DFT results

| formula | space group | experiment | functional | result |
|---|---|---|---|---|
| tetragonal PbCaSr | P4/nmm, tetragonal | PbCaSr (Pnma): volume = 35.84 Å³/atom (diffraction) | r²SCAN | volume 39.9 Å³ per atom |
| tetragonal Ru2CeSi2 | I4/mmm, tetragonal | - | GGA-PBE | largest atomic moment 0.46 μB; magnetisation 0.00 T; size of the spin polarisation at Fermi level 0.0 %; lead of parallel spins over the best other order -3 meV per magnetic atom |
| CrPO4 | Imma | - | r2SCAN+U | calculated least direct gap 2.92 eV |
| orthorhombic Hg5Sm3 | Cmcm, orthorhombic | - | the Hubbard-I limit (on PBEsol, with multiplets scaled to measurement) | height of the empty 4f level above the Fermi level 0.54 eV; valence of the lanthanide in the Hubbard-I limit 3 |
| hexagonal nickel metaborate (NiB2O4) | P6122, hexagonal | - | r2SCAN+U | formation energy -2.17 eV per atom |
| monoclinic hafnium tetrabromide (HfBr4) | P2/c, monoclinic | - | HSE06 | calculated least direct gap 4.22 eV |
| Mg3CdS4 | Pmn21 | - | HSE06 | volume 23.4 Å³ per atom |
| cubic Pt7Li | Fm-3m, cubic | - | r²SCAN | density 19.26 g/cm³; energy above competing phases -37 meV/atom; cohesive energy 5.44 eV/atom; states at Fermi level 1.09 per eV per atom |
| O3-sodium chromite | - | - | HSE06 | calculated least direct gap 4.94 eV; density 4.38 g/cm³ |
| hexagonal Fr2TeAt6 | P63mc, hexagonal | - | HSE06 | calculated band gap 1.53 eV |
| cubic Cr4NiCuS8 | F-43m, cubic | - | r²SCAN | density 4.11 g/cm³; energy above competing phases -10 meV/atom; cohesive energy 4.20 eV/atom; states at Fermi level 0.17 per eV per atom |
| CsKNiAs2 | Cmcm | - | r²SCAN | formation energy -0.56 eV per atom |